First-principles data

GGA-PBE run on SnSi4Ge5 (No. 160), -3% biaxial strain in the (0001) plane, other dimensions held finished: N(E) within ~0.2 eV of EF = 0.097 states/eV per atom, ΔE vs. the undeformed cell = 22.98 meV per atom, average in-plane stress (tensile positive) = -5.536 GPa
MEAM (force field) run on Fe (No. 139), -0.8% uniaxial strain along [100] (remark: doubtful) finished: ΔE vs. the undeformed cell = 0.290 meV per atom, uniaxial stress (tension positive) = -1.024 GPa
GGA-PBEsol run on rock-salt SrSe (Fm-3m) (remark: without LO-TO splitting) finished: highest phonon wavenumber at q = 0 (without LO–TO splitting) = 137 cm^-1 [measured: zone-centre TO phonon 141 cm⁻¹]
PET-OMAD-S (machine-learned potential) run on Na2Au2PbGe (No. 8), +1.5% biaxial strain in the (001) plane finished: atomic volume = 22.6 A^3/atom
PBE+D3(BJ) run on InTaSe4 (P-6m2), at 1 GPa finished: atomic volume = 22.1 A^3/atom
HSE06@PBE run on InGaAl2P3As (No. 25) finished: computed Eg = 2.08 eV
GGA-PBE run on GaN (No. 194) (remark: doubtful) finished: static dielectric constant κ = 78.7 [measured: GaN (hexagonal, P63mc): static permittivity 9 (298 K)]
MACE-MPA-0 (machine-learned potential) run on SrCaZr2O6 (No. 121) finished: atomic volume = 14.0 A^3/atom
GGA-PBEsol run on PbGe2WO8 (No. 35) finished: mass density = 7.996 g/cm^3, mean nearest-neighbor separation = 1.945 Å, lattice parameter a = 6.438 Å, unit-cell parameter b = 6.730 Å, unit-cell parameter c = 6.369 Å, mean distance d_avg of the 6 nearest atoms from the Pb site = 2.254 Å
r²SCAN run on NbMoS4, 2D sheet, +1.5% uniaxial strain in its plane, at right angles to a shortest lattice vector, other dimensions held finished: N(E) within ~0.2 eV of EF = 0.425 states/eV per atom
GGA-PBE run on NbNiAl2 (No. 119) finished: atomic volume = 14.8 A^3/atom
GFN1-xTB (tight binding) run on Al4NP3 (No. 160) finished: C44 = 30.37 GPa
SevenNet-l3i5+D3(BJ) (machine-learned potential) run on BaSrTi2O6 (No. 123), P4/mmm order with 67% unlike pairs finished: atomic volume = 12.4 A^3/atom
rSCAN run on SnSi2CGe2 (No. 156), at 15 GPa finished: N(E) within ~0.4 eV of EF = 0.132 states/eV per atom
HSEsol run on InGaAs2 (Cm), +1.6% uniaxial strain along [010] finished: computed Eg^dir = 0.624 eV [measured: unstrained Ga0.5In0.5As (alloy, F-43m): band gap 0.81 eV]
GGA-PBEsol run on SnGe2O6 (No. 5) finished: atomic volume = 14.7 A^3/atom
PBE+U run on Ag2NiMo2O8 (No. 2) finished: maximum spin magnetic moment on a single atom = 1.810 μB
PW91 run on InGaN2 (No. 156) finished: directionally averaged hole effective mass (harmonic mean) = 0.163 m_0
PBEsol+SOC run on TiRh3 (Pm-3m) finished: N(E) within ~0.2 eV of EF = 0.936 states/eV per atom
Stillinger-Weber (force field) run on HgZnTe2 (P3m1) finished: atomic volume = 30.9 A^3/atom
PBE+D3(BJ) run on PbZnO2 (No. 129), +3% biaxial strain in the (001) plane, other dimensions held finished: CBM effective mass = 0.21 m_0
GGA-PBE run on Ru5Pt3Ag2 (No. 65), -3% uniaxial strain along [100] finished: magnetization M = 0.10 μ_B/atom
EDIP (force field) run on 4H-SiC, +2% uniaxial strain along [0001] finished: ΔE vs. the undeformed cell = 5.197 meV per atom, uniaxial stress (tension positive) = 8.057 GPa
GGA-PBEsol run on KScHf2O6 (Amm2) finished: computed Eg = 3.46 eV
GGA-PBE run on BaPbTi2O6 (No. 99) finished: mass density = 6.591 g/cm^3, mean nearest-neighbor separation = 2.049 Å, lattice parameter a = 3.933 Å, unit-cell parameter c = 8.733 Å, mean distance d_avg of the 12 nearest atoms from the Pb site = 2.873 Å
rev-vdW-DF2 run on TiSi2C2Sn (No. 156) finished: mass density = 4.759 g/cm^3, mean nearest-neighbor separation = 2.075 Å, lattice parameter a = 3.105 Å, unit-cell parameter c = 10.31 Å, average first-shell bond length around the Ti site = 2.677 Å
GGA-PBEsol run on TlGaS2, 2D sheet, +2% biaxial strain in its plane (remark: doubtful) finished: electron affinity χ = 5.55 eV
PET-OMAD-S (machine-learned potential) run on Ga2Al5 (No. 12) finished: E_f = 0.01 eV/atom
PBE+D3(BJ) run on NaInCl4 (No. 156) finished: atomic volume = 24.3 A^3/atom
rev-vdW-DF2 run on SnBr2 (No. 62), -2.4% biaxial strain in the (001) plane finished: directionally averaged hole effective mass (harmonic mean) = 1.414 m_0, ΔE vs. the undeformed cell = 2.902 meV per atom, average in-plane stress (tensile positive) = -0.578 GPa
optB88-vdW run on Sb2Te3 (R-3m), +2% biaxial strain in the (0001) plane finished: atomic volume = 34.9 A^3/atom [measured: unstrained Sb2Te3 (R-3m): volume 31.97 Å³/atom (302 K, diffraction)]
HSE03 run on MgCdZnO3 (Cm), +4.5% shear strain between [010] and [001] finished: computed Eg = 2.18 eV